Computed values

Q: What does PBE give for RbCl (rubidium chloride) in R-3m, no. 166 (+1% biaxial strain in the (111) plane)?
A: The unit-cell edge length a is 5.713 angstrom and the unit cell dimension c is 6.824 angstrom.

Q: What does r2SCAN give for In substituting for Cd (site 6 of 8) in Cd8Se3Te5 in Pm (6.25% In)?
A: The unit-cell edge length a is 7.886 angstrom, the b-axis length is 4.555 angstrom, the unit cell dimension c is 14.99 angstrom, the mean dopant–neighbour distance over the 4 closest atoms is 2.809 angstrom and the lattice volume change on a per-atom basis is 0.987 %.

Task: estimate the PBEsol result for Mo2CoS4 in C2/m.
Answer: unit-cell edge length a 12.15 angstrom, b-axis length 3.159 angstrom, unit cell dimension c 5.847 angstrom, density ρ 6.175 g cm⁻³, mean nearest-neighbour distance 2.300 angstrom and β (conventional cell) 114.7 °
As measured, it has a = 13.091, b = 3.277, c = 5.897 Å (diffraction, on the paper's own axes).

Task: estimate the PBEsol result for Zn substituting for In in CuPt-ordered InGaSb2 in R3m (under -1.5% of biaxial strain in the (0001) plane ({111} on the underlying cubic axes), 25% Zn).
Answer: unit-cell edge length a 4.400 angstrom, unit cell dimension c 21.73 angstrom, mean dopant–neighbour distance over the 4 closest atoms 2.607 angstrom and lattice volume change on a per-atom basis -1.775 %

Task: estimate the PBE result for GeSnC2 in R3m, no. 160.
Answer: unit-cell edge length a 3.424 angstrom, unit cell dimension c 17.54 angstrom, density ρ 6.025 g cm⁻³, mean nearest-neighbour distance 1.842 angstrom and shortest interatomic distance 1.548 angstrom

Task: estimate the PBE result for In4GaAlP6 in Pm, no. 6.
Answer: unit-cell edge length a 7.116 angstrom, b-axis length 4.100 angstrom and unit cell dimension c 10.05 angstrom

Task: estimate the PBE result for Cu3Se2 in Cm, no. 8.
Answer: unit-cell edge length a 9.047 angstrom, b-axis length 9.043 angstrom and unit cell dimension c 4.377 angstrom

Q: What does PBE give for InGaAsBi in R3m, no. 160?
A: The unit-cell edge length a is 4.458 angstrom and the unit cell dimension c is 21.83 angstrom.

Q: What does PBEsol give for corundum-type lutetium(III) sulfide?
A: The unit-cell edge length a is 6.668 angstrom, the unit cell dimension c is 18.02 angstrom, the density ρ is 6.408 g cm⁻³, the mean nearest-neighbour distance is 2.628 angstrom and the shortest interatomic distance is 2.628 angstrom.
When it is measured, a = 6.73, c = 18.21 Å (Al2O3 type) and the density is 6.26 g/cm³ (rhombohedral, 298 K).

Task: estimate the PBEsol result for SmMn2Si2 in I4/mmm, no. 139.
Answer: unit-cell edge length a 3.878 angstrom and unit cell dimension c 10.40 angstrom
In experiments on it, a = 3.973, c = 10.503 Å (tetragonal ThCr2Si2-type, 300 K, powder XRD).

Q: What does r²SCAN+D3(BJ) give for Bi_Te (2-fold site) in Sb2STe2 in C2/m, no. 12 (8.33% Bi doping)?
A: The unit-cell edge length a is 15.28 angstrom, the b-axis length is 4.150 angstrom, the unit cell dimension c is 9.541 angstrom, the mean dopant–neighbour distance over the 2 closest atoms is 2.995 angstrom and the lattice volume change on a per-atom basis is -1.304 %.

Q: What does PBE give for LuAuGe in P63mc, no. 186?
A: The unit-cell edge length a is 4.444 angstrom, the unit cell dimension c is 7.170 angstrom, the density ρ is 12.04 g cm⁻³, the mean nearest-neighbour distance is 2.748 angstrom and the shortest interatomic distance is 2.649 angstrom.
Measurements on it find a = 4.377, c = 7.117 Å (single crystal, 295 K, single-crystal X-ray diffraction).

Task: estimate the PBEsol result for TiMoAl4 in Amm2, no. 38 (ε_biaxial = -1%, strain plane (010) in the ordered-cell basis).
Answer: unit-cell edge length a 3.913 angstrom, b-axis length 3.884 angstrom and unit cell dimension c 11.88 angstrom

Task: estimate the PBEsol result for zinc blende SiGe.
Answer: unit-cell edge length a 5.536 angstrom, density ρ 3.943 g cm⁻³, mean nearest-neighbour distance 2.397 angstrom and mean Si–neighbor distance (4 nearest neighbors) 2.397 angstrom

Q: What does PBE give for Rb substituting for K in K2PtF6 in P-3m1 (1 in 12)?
A: The unit-cell edge length a is 5.917 angstrom, the unit cell dimension c is 4.773 angstrom, the mean dopant–neighbour distance over the 12 closest atoms is 3.007 angstrom and the lattice volume change on a per-atom basis is 1.065 %.

Task: estimate the PBE result for C_N (next to 3 Si) in Ge3Si3N8 in P-6, no. 174 (1 of 16 replaced).
Answer: unit-cell edge length a 7.979 angstrom, unit cell dimension c 3.023 angstrom, mean dopant–neighbour distance over the 3 closest atoms 1.836 angstrom and lattice volume change on a per-atom basis 1.507 %